We ran r²SCAN on Cu-site Ni in Ag$_7$Cu$_2$ (R-3, rhombohedral) (1 of 8 replaced) and found that its density of states within about 0.4 eV of the Fermi energy is 0.276 states/eV per atom.

We ran OFR2 on Cr$_2$Rh$_2$Ta$_7$V (Cm, monoclinic) (remark: doubtful: it includes the strain energy of another functional's geometry) and found that its E$_{mix}$ (ref. V$_4$CrRh and Ta$_4$CrRh, both Cmmm) is 23.19 meV atom⁻¹.

When a neutral Co monovacancy (site 3 of 3) in AlCo$_5$MoTa (Amm2, orthorhombic) (32-atom supercell) is calculated with GGA-PBEsol, the density of states within about 0.4 eV of the Fermi energy is 0.834 states/eV per atom.

We ran DFT-LDA on the (100) Ag$_3$Ca$_2$In$_2$ surface (C2/m, monoclinic) (film thickness 10.2 Å) and found that its density of states within about 0.2 eV of the Fermi energy is 0.602 states/eV per atom.

We ran r²SCAN on wolframite-type NiMoO4 (P2/c) (remark: not the ground state) and found that its max. atomic spin moment m$_s$ is 1.649 μB. Experiment gives NiMoO4 (C2/m) an ordered moment of 1.62 μB (for Ni, 1.5 K, neutron powder diffraction).

When the (11-20) GdNaSe$_2$ surface (R-3m, rhombohedral) (film thickness 6.2 Å) is calculated with r²SCAN, the calculated band gap is 1.40 eV.

When LaRh6Si4 (P-6m2) is calculated with HSE, the density of states within about 0.4 eV of the Fermi energy is 0.263 states/eV per atom.

We ran DFT-LDA on a neutral Mg monovacancy in CdHgMg$_2$Te$_4$ (Amm2, orthorhombic) (32-atom supercell, elemental reference states) (remark: doubtful: it includes the strain energy of another functional's geometry) and found that its formation energy is 3.86 eV.

We ran MACE-MPA-0 (machine-learned potential) on O$_3$Sr$_4$ (P-43m, cubic) and found that its bulk modulus K is 28 GPa.

We ran r2SCAN+rVV10 on Co-site Ni (site 2 of 2) in Co$_6$HfSi$_6$Zr$_2$ (I4/mmm, tetragonal) (with 16.7% nickel) and found that its density of states within about 0.4 eV of the Fermi energy is 0.458 states/eV per atom, its degree of spin polarisation around E$_F$ is 0.27 %, its M$_{tot}$ per cell is 1.376 μB and its max. atomic spin moment m$_s$ is 0.960 μB.

When the (001) Mg$_3$N$_3$W surface (Cmcm, orthorhombic) (film thickness 8.9 Å) is calculated with GGA-PBEsol, the surface formation energy is 1.07 J/m^2.

We ran HSE on a neutral Sb monovacancy (site 2 of 6) in Al$_2$GaInSb$_4$ (Amm2, orthorhombic) (32-atom supercell, elemental reference states) (remark: doubtful: it includes the strain energy of another functional's geometry) and found that its formation energy is 3.28 eV.